DFT results

In experiments on MgGa2O4 (alloy, Fd-3m), the highest zone-centre phonon is 744 cm⁻¹ (Raman). With DFT (r2SCAN), we obtain for inverse spinel MgGa$_2$O$_4$ (#74) (remark: without LO-TO splitting) a top zone-centre optical mode of 733 1/cm.
With r²SCAN + spin-orbit coupling, we obtain for HgInPSe (#160) (remark: The undoped crystal's own electrons and holes change the coefficient by 10 μV/K or more up to 10¹⁸ per cm³ at 300 K, up to 10¹⁹ at 600 K and up to 10¹⁹ at 900 K, and the second set's often at heavier doping and lower temperature too. Those values, of which some even have their sign reversed, hang on the gap, and on giving electrons and holes the same relaxation time. r2SCAN usually makes a gap too narrow. HSE06 gives these bands a gap of 0.55 eV) an intrinsic conductivity normalised by the relaxation time τ at room temperature of 0.022 ×10¹⁸ per Ω m s, an intrinsic conductivity normalised by the relaxation time τ at 600 K of 0.36 ×10¹⁸ per Ω m s and an intrinsic conductivity normalised by the relaxation time τ at 900 K of 1.1 ×10¹⁸ per Ω m s.
With DFT (r2SCAN), we obtain for CuFeCr$_4$Se$_4$S$_4$ (#216) an average phonon wavenumber of 209 1/cm, a Debye temp. (from avg. phonon frequency) of 401 K, a width of the largest phonon bandgap of 24 1/cm, a zero-point vibrational energy of 38.9 meV/atom and a c$_V$(298 K) of 0.412 kJ/(kg K).
Calculations on Rb3UF7 (Cm) with r²SCAN+U yield a mean on-site interatomic force constant (IFC) for Rb of 43 N/m, a mean on-site interatomic force constant (IFC) for U of 409 N/m and a mean on-site interatomic force constant (IFC) for F of 75 N/m.